Simulation summary

Fe4P (Pm-3m, cubic) / PET-OMat-S (machine-learned potential) (remark: without LO-TO splitting) / highest zone-center phonon frequency: 589 cm⁻¹
PbSi2N4 (P21/m) / GFN1-xTB (tight binding) (remark: without LO-TO splitting) / highest zone-center phonon frequency: 930 cm⁻¹
InAlPAs (Pmm2, orthorhombic), at p = 1.5 GPa / PBE / lattice constant a: 4.077 Å / lattice constant b: 4.107 Å / lattice constant c: 5.801 Å / density: 4.234 g/cm³ / mean distance to the nearest neighbour: 2.457 Å / shortest distance from In to its first shell of neighbours: 2.558 Å
InAl2As3 (P3m1) / PBE / bulk modulus: 60 GPa
CaHI (P63/mmc, hexagonal) / PBE / formation energy: -1.08 eV per atom
FeMoSi2 (P21), +2% biaxial strain in the (001) plane / MACE-MPA-0 (machine-learned potential) / volume: 13.3 Å³ per atom
CdSnSe2 (P-6m2, hexagonal) / MACE-MPA-0 (machine-learned potential) (remark: without LO-TO splitting) / highest zone-center phonon frequency: 139 cm⁻¹
anatase-type SnO2 (I41/amd, tetragonal) / rigid-ion Morse (force field) / volume: 13.2 Å³ per atom [measured: SnO2 (P42/mnm): volume 11.91 Å³/atom (diffraction)]